Simulation summary

We ran DFT (r2SCAN) on Al2BAs3 (I-4m2) and found that its calculated electronic band gap is 1.08 eV.
We ran DFT (r2SCAN) on Ga2Au (Fm-3m, #225) ([001] axis strained by +3%, remaining dimensions unchanged) and found that its electronic DOS in a window of about ±0.2 eV centered on the Fermi energy is 0.305 states/eV per atom, its avg. Fermi velocity vF is 11.44 10⁵ m/s, its direction-averaged Drude plasma frequency is 7.698 eV, its in-plane Drude plasma frequency is 7.600 eV, its c-axis Drude plasma frequency is 7.890 eV and its (ρλ)_avg over directions is 10.39 10⁻¹⁶ Ω m².
When Ca3BN3 (P4/mmm, #123) ((001) biaxial strain, ε = -2.4%) is calculated with DFT (PBEsol), the strain perpendicular to the (001) plane is 1.690 %.
We ran PET-OMAD-S (machine-learned potential) on Cu2TaHf (P-6m2, #187) and found that its C44 is 38.23 GPa, its Hill-averaged Poisson ratio is 0.427, its polycrystalline longitudinal elastic wave velocity vl is 3.590 km/s, its transverse wave speed cT in a polycrystalline solid is 1.283 km/s and its Debye temperature (elastic) is 172.9 K.
We ran PBE+D3(BJ) on dipotassium sulfide (K2S) (Fm-3m, #225) and found that its calculated electronic band gap is 2.50 eV.
When 3C-SiC (F-43m) (-2% uniaxial strain along [110]) is calculated with hybrid DFT (HSE06), the calculated electronic band gap is 2.04 eV. In the lab, unstrained SiC (3C, F-43m) shows a band gap of 2.39 eV (298 K).
We ran PET-MAD-S 1.6 (machine-learned potential) on NbZr2TaN4 (P-6m2, #187) and found that its formation energy per atom is -1.65 eV per atom.
When hexagonal cadmium(II) sulfide (pressure: 6 GPa) is calculated with PBE+D3, the electron effective mass m* is 0.14 m_e. When CdS (wurtzite, P63mc) at ambient pressure is measured, the electron mass is 0.21 m_e (300 K).
When CuRh3 (Pm-3m) is calculated with PET-OMAD-S (machine-learned potential), the incompressibility is 247 GPa.
We ran DFT (PBEsol) on zinc-blende InP (F-43m) and found that its C44 is 43.30 GPa, its Hill-averaged Poisson ratio is 0.292, its theoretical Vickers hardness (Hv, empirical model) is 4.876 GPa, its polycrystalline longitudinal elastic wave velocity vl is 4.800 km/s, its transverse wave speed cT in a polycrystalline solid is 2.599 km/s and its Debye temperature (elastic) is 294.1 K. As measured, InP (F-43m) has a C44 of 46 GPa, a Poisson's ratio of 0.292 (isotropic average of measured elastic constants), a Knoop hardness of 430 kgf/mm² (cubic), a longitudinal speed of sound of 5.13 km/s (zincblende, 300 K), a transverse speed of sound of 3.08 km/s and a Debye temperature of 424 K (zincblende, 200 K, calorimetric).
We ran r²SCAN+rVV10 on zincblende gallium(III) arsenide (F-43m, #216) (pressure: 4 GPa) and found that its direction-averaged hole mass mh (harmonic mean) is 0.145 m_e. In experiments on GaAs (zincblende, F-43m) at ambient pressure, the hole mass is 0.45 m_e.
When ScAlN2 (P4/mmm) is calculated with DFT (LDA), the volume is 9.7 Å³/atom.
When cristobalite-like boron phosphate ((100) biaxial strain, ε∥ = +3%, ε⊥ = 0) is calculated with PBEsol+D3, the calculated electronic band gap is 7.47 eV.
When CuAl (P63/mmc, #194) is calculated with EAM (force field) (remark: doubtful: it relaxed to a cell whose proportions differ from the given one's by over 8%), the incompressibility is 98 GPa.
When SnNa (P4/mmm, #123) is calculated with PET-OMAD-S (machine-learned potential), the volume is 25.2 Å³/atom. In experiments on SnNa (I41/acd), the volume is 29.73 Å³/atom (diffraction).
When lithium carbodiimide (Li2CN2) (I4/mmm, #139) ((001) biaxial strain, ε = +1.5%) is calculated with DFT (PBEsol), the C13 is 41.01 GPa, the C33 is 125.5 GPa, the C44 is 6.69 GPa, the elastic strain energy is 0.920 meV/atom, the average in-plane stress (σxx + σyy)/2 (tensile > 0) is 0.955 GPa and the Hill-averaged Poisson ratio is 0.357.
When TiNb2N3 (P-6m2) is calculated with DFT (LDA), the volume is 10.0 Å³/atom.
When hexagonal close-packed titanium ((0001) biaxial strain, ε∥ = -3.6%, ε⊥ = 0) is calculated with spline MEAM (force field), the minimum optical phonon frequency ω_min at the Γ point (imaginary modes negative) is 123.4 cm⁻¹.
We ran AM05 on MoSiC2 (P-4m2, #115) and found that its electronic DOS in a window of about ±0.2 eV centered on the Fermi energy is 0.691 states/eV per atom and its avg. Fermi velocity vF is 3.776 10⁵ m/s.
When Hf4CN3 (Pm-3m, #221) is calculated with DFT (PBEsol), the electronic DOS in a window of about ±0.2 eV centered on the Fermi energy is 0.256 states/eV per atom, the Hill-averaged shear modulus GH is 190.4 GPa, the polycrystalline Young's modulus (Hill) is 466.4 GPa, the C11 is 627.4 GPa, the C12 is 110.4 GPa and the C44 is 154.9 GPa.
When VTaN (P4/nmm, #129) is calculated with PET-OMAD-S (machine-learned potential) (remark: without LO-TO splitting), the highest phonon wavenumber at q = 0 (without LO–TO splitting) is 575 cm⁻¹.
When SbAl2P2As (P3m1) is calculated with PET-MAD-S 1.6 (machine-learned potential) (remark: without LO-TO splitting), the highest phonon wavenumber at q = 0 (without LO–TO splitting) is 454 cm⁻¹.
We ran DFT (PBE) on MgZnSe2 (R-3m) (remark: doubtful) and found that its direction-averaged hole mass mh (harmonic mean) is 0.553 m_e.
When D022 titanium trialuminide is calculated with DFT (LDA), the volume is 15.1 Å³/atom.
When potassium lanthanum sulfide (KLaS2) (R-3m, #166) is calculated with DFT (PBEsol), the cell length a is 4.242 angstrom, the cell parameter along the c axis is 21.66 angstrom, the mass per unit volume is 3.574 g/cc and the average distance from each atom to its closest neighbor is 2.966 angstrom. In experiments on KLaS2 (R-3m), a = 4.265, c = 21.929 Å (300 K, diffraction).
We ran DFT (PBEsol) on rock-salt CaS (Fm-3m) (+1.6% biaxial strain in the (111) plane) and found that its minimum optical phonon frequency ω_min at the Γ point (imaginary modes negative) is 218.1 cm⁻¹, its lattice thermal conductivity (κxx + κyy + κzz)/3 at room temperature is 22.58 W/m-K, its κph(300 K) perpendicular to the c axis is 22.43 W/m-K, its lattice contribution to the c-axis thermal conductivity at room temperature is 22.90 W/m-K and its lattice thermal conductivity (κxx + κyy + κzz)/3 at room temperature with one isotope per element is 24.20 W/m-K.
When IrLaSi3 (I4mm, #107) is calculated with DFT (PBEsol), the volume is 17.8 Å³/atom. In experiments on IrLaSi3 (I4mm), the volume is 17.99 Å³/atom (diffraction).
We ran AM05 on YB6 (Pm-3m) (at 7.5 GPa) and found that its volume is 9.3 Å³/atom.
We ran DFT (PBEsol) on white tin (tin) and found that its electronic DOS in a window of about ±0.2 eV centered on the Fermi energy is 0.468 states/eV per atom, its avg. Fermi velocity vF is 12.92 10⁵ m/s, its C11 is 64.25 GPa, its C12 is 70.46 GPa, its C13 is 35.06 GPa and its C33 is 95.94 GPa. Experiment gives it a C11 of 75.29 GPa (white tin, single crystal, 288 K), a C12 of 61.56 GPa (white tin, single crystal, 288 K), a C13 of 39.1 GPa (tetragonal, single crystal, 298 K) and a C33 of 87 GPa (tetragonal, single crystal, 298 K, adiabatic).
We ran DFT (PBEsol) on Ir2CuAl (P4/mmm) and found that its C13 is 212.4 GPa, its C33 is 353.3 GPa, its C44 is 158.4 GPa, its Hill-averaged Poisson ratio is 0.318, its polycrystalline longitudinal elastic wave velocity vl is 5.148 km/s and its transverse wave speed cT in a polycrystalline solid is 2.659 km/s.
When B1 rubidium chloride is calculated with DFT (PBE), the volume is 37.6 Å³/atom. In experiments on it, the volume is 35.60 Å³/atom (diffraction).
When TiAg2Al (P4mm) is calculated with DFT (PBEsol), the electronic DOS in a window of about ±0.2 eV centered on the Fermi energy is 0.618 states/eV per atom, the avg. Fermi velocity vF is 3.894 10⁵ m/s, the Hill-averaged shear modulus GH is 48.27 GPa, the polycrystalline Young's modulus (Hill) is 127.8 GPa, the C11 is 186.8 GPa and the C12 is 73.70 GPa.